Calculated properties

At the PET-MAD-S 1.6 (machine-learned potential) level, Cs<sub>2</sub>GeCl<sub>6</sub> in Fm-3m (-2.25% biaxial strain in the (001) plane) (remark: without LO-TO splitting) shows a highest phonon wavenumber at q = 0 (without LO–TO splitting) of 296 1/cm. According to LDA, tetragonal CsZn2Al2 in I4/mmm, No. 139 (remark: without LO-TO splitting) has a highest phonon wavenumber at q = 0 (without LO–TO splitting) of 238 1/cm. In experiments on unstrained MgCO3 (R-3c), the highest zone-centre phonon is 1446 cm⁻¹ (single crystal, Raman). According to PET-MAD-S 1.6 (machine-learned potential), calcite-type MgCO<sub>3</sub> (+3% biaxial strain in the (0001) plane, other dimensions held) (remark: without LO-TO splitting) has a highest phonon wavenumber at q = 0 (without LO–TO splitting) of 1407 1/cm. According to LDA, In<sub>2</sub>AlP<sub>2</sub>Sb in I-4m2 (+0.75% biaxial strain in the (001) plane) (remark: without LO-TO splitting) has a highest phonon wavenumber at q = 0 (without LO–TO splitting) of 385 1/cm. At the PBEsol level, ordered MnTe<sub>0.5</sub>Se<sub>0.5</sub> in R-3m (remark: without LO-TO splitting) shows a highest phonon wavenumber at q = 0 (without LO–TO splitting) of 162 1/cm. According to PBEsol, TiRu<sub>2</sub>Al in P4/mmm (remark: without LO-TO splitting) has a highest phonon wavenumber at q = 0 (without LO–TO splitting) of 367 1/cm. According to PBEsol, ordered Sn<sub>0.5</sub>Ge<sub>0.5</sub>O<sub>2</sub> in P2<sub>1</sub>/c (-0.8% biaxial strain in the (001) plane) (remark: without LO-TO splitting) has a highest phonon wavenumber at q = 0 (without LO–TO splitting) of 718 1/cm. According to PBEsol, SnCdTe<sub>2</sub> in P4/mmm (remark: without LO-TO splitting) has a highest phonon wavenumber at q = 0 (without LO–TO splitting) of 106 1/cm. At the GFN1-xTB (tight binding) level, ordered Si<sub>0.125</sub>Ge<sub>0.875</sub> in P-43m (+1.6% biaxial strain in the (111) plane, other dimensions held) (remark: without LO-TO splitting) shows a highest phonon wavenumber at q = 0 (without LO–TO splitting) of 290 1/cm. At the MACE-MPA-0+D3(BJ) (machine-learned potential) level, ScGaAl<sub>2</sub>O<sub>6</sub> in R3 (remark: without LO-TO splitting) shows a highest phonon wavenumber at q = 0 (without LO–TO splitting) of 694 1/cm. At the MEAM (force field) level, L12-ordered Fe<sub>3</sub>Pt (at 6 GPa) (remark: without LO-TO splitting) shows a highest phonon wavenumber at q = 0 (without LO–TO splitting) of 247 1/cm. According to MACE-MPA-0 (machine-learned potential), Pb<sub>2</sub>GaNbO<sub>6</sub> in Amm2 (remark: without LO-TO splitting) has a highest phonon wavenumber at q = 0 (without LO–TO splitting) of 657 1/cm.